{"compound": "C2H4S2", "space_group": "Pna21", "system": "at 4.5 GPa", "method": "HSE06+D3", "a [angstrom]": 11.33, "unit-cell parameter b [angstrom]": 3.577, "c-axis lattice parameter [angstrom]": 8.553, "D_calc [g/cc]": 1.766, "mean nearest-neighbor separation [angstrom]": 1.272, "shortest S–neighbor distance in the first coordination shell [angstrom]": 1.355}
{"compound": "monoclinic Ga₂B₃N₅", "space_group": "Cm, #8", "system": "under biaxial strain of +0.75% in the (010) plane", "method": "HSE06", "a [angstrom]": 9.225, "unit-cell parameter b [angstrom]": 2.758, "c-axis lattice parameter [angstrom]": 6.976, "D_calc [g/cc]": 5.111, "mean nearest-neighbor separation [angstrom]": 1.642, "shortest N–neighbor distance in the first coordination shell [angstrom]": 1.549}
{"compound": "tetragonal MnGaGe", "space_group": "P4/nmm, #129", "method": "PBEsol", "a [angstrom]": 3.892, "c-axis lattice parameter [angstrom]": 5.764, "D_calc [g/cc]": 7.506, "mean nearest-neighbor separation [angstrom]": 2.496, "shortest Mn–neighbor distance in the first coordination shell [angstrom]": 2.509, "d_max from Mn to its first coordination shell [angstrom]": 2.752, "observed": "a = 3.966, c = 5.885 Å"}
{"compound": "Li5PS4Cl2", "space_group": "Amm2", "system": "-3% uniaxial strain along [010]", "method": "PBEsol", "a [angstrom]": 7.184, "unit-cell parameter b [angstrom]": 9.958, "c-axis lattice parameter [angstrom]": 5.981, "D_calc [g/cc]": 2.056, "mean nearest-neighbor separation [angstrom]": 2.216, "shortest P–neighbor distance in the first coordination shell [angstrom]": 2.053}
{"compound": "Mo", "space_group": "Im-3m", "system": "-0.75% biaxial strain in the (111) plane", "method": "r²SCAN", "a [angstrom]": 3.145, "D_calc [g/cc]": 10.24, "mean nearest-neighbor separation [angstrom]": 2.715, "shortest Mo–neighbor distance in the first coordination shell [angstrom]": 2.715, "d_max from Mo to its first coordination shell [angstrom]": 2.751, "εzz (z normal to the (111) plane) [%]": 0.720, "observed": "unstrained Mo (Im-3m): density 10.22 g/cm³ (at STP); unstrained Mo (bcc, Im-3m): a = 3.148 Å (298 K)"}
{"compound": "SnGeO2", "space_group": "P4/nmm", "method": "r²SCAN+rVV10", "a [angstrom]": 3.682, "c-axis lattice parameter [angstrom]": 9.100, "D_calc [g/cc]": 6.012, "mean nearest-neighbor separation [angstrom]": 2.118}
{"compound": "cubic dimagnesium carbide (Mg₂C)", "space_group": "Fm3̄m, #225", "system": "uniaxially strained by +1% along [111]", "method": "HSE06", "a [angstrom]": 5.421, "D_calc [g/cc]": 2.528, "mean nearest-neighbor separation [angstrom]": 2.340, "shortest C–neighbor distance in the first coordination shell [angstrom]": 2.340, "d_max from C to its first coordination shell [angstrom]": 2.368, "mean transverse strain ε_trans [%]": -0.243, "observed": "unstrained Mg2C (cubic, Fm-3m): density 2.503 g/cm³"}
{"compound": "monoclinic Sc₅Ni", "space_group": "C2/m, #12", "system": "under 2 GPa", "method": "r²SCAN", "a [angstrom]": 11.00, "unit-cell parameter b [angstrom]": 3.294, "c-axis lattice parameter [angstrom]": 7.555, "D_calc [g/cc]": 3.707, "mean nearest-neighbor separation [angstrom]": 2.773, "shortest Sc–neighbor distance in the first coordination shell [angstrom]": 2.633}
{"compound": "Cs2UO4", "space_group": "I4/mmm", "method": "r²SCAN", "a [angstrom]": 4.403, "c-axis lattice parameter [angstrom]": 14.98, "D_calc [g/cc]": 6.495, "mean nearest-neighbor separation [angstrom]": 2.350, "shortest Cs–neighbor distance in the first coordination shell [angstrom]": 3.140, "d_max from Cs to its first coordination shell [angstrom]": 3.235, "observed": "a = 4.4, c = 14.831 Å (ceramic, 298 K, hot-pressed sample, powder XRD), density 6.57 g/cm³ (ceramic, 298 K, theoretical density from X-ray lattice parameters, hot-pressed sample, powder XRD)"}
{"compound": "Ba6Se4S", "space_group": "C2/m", "system": "+2% biaxial strain in the (100) plane", "method": "r²SCAN", "a [angstrom]": 7.996, "unit-cell parameter b [angstrom]": 14.25, "c-axis lattice parameter [angstrom]": 8.260, "D_calc [g/cc]": 4.411, "mean nearest-neighbor separation [angstrom]": 3.283, "shortest S–neighbor distance in the first coordination shell [angstrom]": 3.230}
{"compound": "orthorhombic LaAuO₂", "space_group": "Pnnm, #58", "system": "under biaxial strain of +1% in the (010) plane", "method": "HSE06", "a [angstrom]": 5.629, "unit-cell parameter b [angstrom]": 6.407, "c-axis lattice parameter [angstrom]": 3.847, "D_calc [g/cc]": 8.806, "mean nearest-neighbor separation [angstrom]": 2.118, "shortest Au–neighbor distance in the first coordination shell [angstrom]": 2.001}
{"compound": "gamma''-NbNi₃", "space_group": "I4/mmm, #139", "system": "uniaxially strained by +2% along [001]", "method": "r²SCAN", "a [angstrom]": 3.582, "c-axis lattice parameter [angstrom]": 7.566, "D_calc [g/cc]": 9.203, "mean nearest-neighbor separation [angstrom]": 2.533, "shortest Ni–neighbor distance in the first coordination shell [angstrom]": 2.533, "d_max from Ni to its first coordination shell [angstrom]": 2.605, "observed": "unstrained NbNi3 (D022, I4/mmm): a = 3.62, c = 7.41 Å"}
{"compound": "tetragonal Ir₅CoAl₄", "space_group": "P4/mmm, #123", "method": "PBEsol", "a [angstrom]": 2.971, "c-axis lattice parameter [angstrom]": 14.98, "D_calc [g/cc]": 14.17, "mean nearest-neighbor separation [angstrom]": 2.561}
{"compound": "rhombohedral PbHg₆Te₇", "space_group": "R3m, #160", "method": "r²SCAN", "a [angstrom]": 4.663, "c-axis lattice parameter [angstrom]": 82.89, "D_calc [g/cc]": 7.354, "mean nearest-neighbor separation [angstrom]": 2.866}
{"compound": "AsNO2F6", "space_group": "C2/m", "system": "at 1 GPa", "method": "HSE06+D3", "a [angstrom]": 8.741, "unit-cell parameter b [angstrom]": 5.748, "c-axis lattice parameter [angstrom]": 4.936, "D_calc [g/cc]": 3.147, "mean nearest-neighbor separation [angstrom]": 1.553, "As-site bond length averaged over the 6 nearest neighbours [angstrom]": 1.739}
{"compound": "hexagonal Hf₂Zr₂C₂SeS", "space_group": "P6̄m2, #187", "system": "P6̄m2 ordering, 32% unlike pairs", "method": "r²SCAN", "a [angstrom]": 3.428, "c-axis lattice parameter [angstrom]": 12.31, "D_calc [g/cc]": 8.938, "mean nearest-neighbor separation [angstrom]": 2.412}
{"compound": "Cs2PdO2", "space_group": "Immm", "method": "r²SCAN", "a [angstrom]": 3.328, "unit-cell parameter b [angstrom]": 6.371, "c-axis lattice parameter [angstrom]": 9.652, "D_calc [g/cc]": 6.560, "mean nearest-neighbor separation [angstrom]": 2.490}
{"compound": "α-Sr₂VO₄", "method": "r²SCAN", "a [angstrom]": 3.801, "c-axis lattice parameter [angstrom]": 12.72, "D_calc [g/cc]": 5.243, "mean nearest-neighbor separation [angstrom]": 2.100, "observed": "a = 3.834, c = 12.587 Å (K2NiF4 type, 200 K, neutron powder diffraction)"}
{"compound": "tetragonal La₃Ni₂N₃P₂", "space_group": "I4/mmm, #139", "method": "r²SCAN", "a [angstrom]": 3.803, "c-axis lattice parameter [angstrom]": 21.40, "D_calc [g/cc]": 6.846, "mean nearest-neighbor separation [angstrom]": 2.170}
{"compound": "hexagonal Fr₂ZnCdAs₂", "space_group": "P6̄m2, #187", "system": "under biaxial strain of +1.5% in the (0001) plane", "method": "r²SCAN", "a [angstrom]": 4.508, "c-axis lattice parameter [angstrom]": 11.98, "D_calc [g/cc]": 6.095, "mean nearest-neighbor separation [angstrom]": 3.048, "shortest Fr–neighbor distance in the first coordination shell [angstrom]": 3.939, "d_max from Fr to its first coordination shell [angstrom]": 4.508}
{"compound": "27H-silicon carbide", "system": "uniaxially strained by -0.5% along [112̄0]", "method": "HSE06", "a [angstrom]": 3.072, "c-axis lattice parameter [angstrom]": 67.88, "D_calc [g/cc]": 3.250, "mean nearest-neighbor separation [angstrom]": 1.878, "shortest Si–neighbor distance in the first coordination shell [angstrom]": 1.877, "d_max from Si to its first coordination shell [angstrom]": 1.890, "observed": "unstrained SiC (27H, P3m1): a = 3.079, c = 67.996 Å; unstrained SiC (phase not stated): density 3.217 g/cm³ (298 K)"}
{"compound": "tetragonal MgRhCo₂C", "space_group": "P4/mmm, #123", "system": "under biaxial strain of +1.5% in the (001) plane", "method": "PBEsol", "a [angstrom]": 3.805, "c-axis lattice parameter [angstrom]": 3.974, "D_calc [g/cc]": 7.417, "mean nearest-neighbor separation [angstrom]": 2.077, "shortest C–neighbor distance in the first coordination shell [angstrom]": 1.903, "d_max from C to its first coordination shell [angstrom]": 1.987}
{"compound": "monoclinic WSSe", "space_group": "Pm, #6", "system": "uniaxially strained by +0.75% along [001]", "method": "r²SCAN+D3(BJ)", "a [angstrom]": 5.593, "unit-cell parameter b [angstrom]": 3.231, "c-axis lattice parameter [angstrom]": 12.90, "D_calc [g/cc]": 8.404, "mean nearest-neighbor separation [angstrom]": 2.446, "shortest S–neighbor distance in the first coordination shell [angstrom]": 2.398}
{"compound": "tetragonal ordered In₀.₇₅Ga₀.₂₅As", "space_group": "I4/mmm, #139", "method": "r²SCAN", "a [angstrom]": 5.617, "c-axis lattice parameter [angstrom]": 11.20, "D_calc [g/cc]": 6.713, "mean nearest-neighbor separation [angstrom]": 2.744, "shortest Ga–neighbor distance in the first coordination shell [angstrom]": 2.649, "d_max from Ga to its first coordination shell [angstrom]": 2.808}